Simulation summary

With GGA-PBEsol, we obtain for Ga<sub>2</sub>Ag<sub>2</sub>SSe<sub>3</sub> (space group No. 5) a volume of 23.3 Å³/atom.
With r²SCAN+SOC, we obtain for the Ti-Al-Sn compound Ti<sub>4</sub>AlSn (space group No. 12) a volume of 17.4 Å³/atom.
With OFR2, we obtain for the Mg-Ti-Cu-Zn compound MgTiCuZn (space group No. 216) (pressurized to 20 GPa) a volume of 12.9 Å³/atom.
With rVV10, we obtain for Al<sub>4</sub>Te<sub>4</sub>BrClI<sub>2</sub> (space group No. 1) a volume of 35.1 Å³/atom.
With HSE12s, we obtain for SnGeSeTe (space group No. 99) (pressurized to 3 GPa) (remark: doubtful: the cells may differ in a second way, such as a distortion that only some of them made, so their differences needn't come from the stated change) a volume of 26.5 Å³/atom.
Calculations on Ge5S4Te (space group I-4m2) with GGA-PBEsol yield a volume of 21.2 Å³/atom.
Calculations on arsenic triselenide (space group No. 166) ((0001) biaxial strain, ε = +3.6%) with HSE06+D3 yield a volume of 23.6 Å³/atom. Measurements on unstrained As2Se3 (P21/c) find a volume of 25.62 Å³/atom (diffraction).
With PET-OMat-S (machine-learned potential), we obtain for ZnCd3S2Se2 (space group Cm) a volume of 26.4 Å³/atom.
Calculations on Sr<sub>2</sub>SH<sub>2</sub> (space group No. 164) with PET-OMAD-S (machine-learned potential) yield a volume of 20.4 Å³/atom.
Calculations on chalcopyrite-type CuPN<sub>2</sub> (+0.75% axial strain in the [110] direction) with PET-OMat-S (machine-learned potential) yield a volume of 9.8 Å³/atom.
Calculations on the Co-Cu compound CoCu<sub>5</sub> (space group No. 123) with PET-OMat-S (machine-learned potential) yield a volume of 11.6 Å³/atom.
Calculations on Ba2GeTe4 (space group P21/m) with HSE yield a volume of 38.7 Å³/atom.
Calculations on ZrTiNi4Si4 (space group Cmmm) with HSE yield a volume of 13.1 Å³/atom.
Calculations on ZrHfS<sub>3</sub>Se (space group No. 6) (-1% axial strain in the [001] direction) with PET-OMat-S+D3(BJ) (machine-learned potential) yield a volume of 22.3 Å³/atom.
With r²SCAN50+SOC, we obtain for potassium sodium gold oxide (KNa<sub>2</sub>AuO<sub>2</sub>) (space group No. 58) a volume of 17.3 Å³/atom. When KNa2AuO2 (Pnnm) is measured, the volume is 18.71 Å³/atom (diffraction).
With PBEsol+D3(BJ), we obtain for cesium potassium beryllium bromide (CsKBe<sub>2</sub>Br<sub>6</sub>) (space group No. 8) ((100) biaxial strain, ε = +1.5%) a volume of 28.6 Å³/atom.
With r²SCAN, we obtain for WVC (space group P-3m1) a volume of 11.7 Å³/atom.
Calculations on indium aluminum gallium nitride (InAl<sub>3</sub>Ga<sub>2</sub>N<sub>6</sub>) (space group No. 8) ((001) biaxial strain, ε = -1.5%) with r²SCAN yield a volume of 11.2 Å³/atom.
Calculations on Sn<sub>4</sub>CO (space group No. 10) with HSEsol yield a volume of 19.1 Å³/atom.
With BEEF-vdW, we obtain for Zr2AgCu (space group P4mm) a volume of 19.3 Å³/atom.
With HSE06+D3(BJ), we obtain for Sn<sub>2</sub>HfS<sub>4</sub>Se<sub>2</sub> (space group No. 8) ((001) biaxial strain, ε = -2.4%) a volume of 22.0 Å³/atom.
Calculations on the Ti-Ni-Pd compound Ti<sub>2</sub>NiPd (space group No. 99) with GGA-PBEsol yield a volume of 14.2 Å³/atom.
Calculations on hafnium silicate (space group No. 141) ((110) biaxial strain, ε = +2%) with r²SCAN0 yield a volume of 10.8 Å³/atom. In the lab, unstrained HfSiO4 (I41/amd) shows a volume of 10.73 Å³/atom (diffraction).
With r²SCAN, we obtain for Sc<sub>2</sub>MgCSb (space group No. 123) a volume of 18.0 Å³/atom.